Simulation summary

| compound | symmetry | system | theory | result | experimental value |
|---|---|---|---|---|---|
| Mo$_{3}$NbN$_{4}$ | P2/m, no. 10 | - | GGA-PBE | calculated band gap 0.00 eV | - |
| HfCl$_{4}$ | P2/c, no. 13 | - | PET-MAD-S 1.6+D3(BJ) (machine-learned potential) | volume 27.2 Å³ per atom | volume 27.35 Å³/atom (diffraction) |
| MnLiAsO$_{4}$ | I-4, no. 82 | +0.8% uniaxial strain along [001] | GGA-PBE | magnetic moment 0.71 μB per atom | - |
| cubic perovskite YAlO3 | Pm-3m | - | GW (G0W0 from PBE) | calculated smallest direct gap 5.240 eV | - |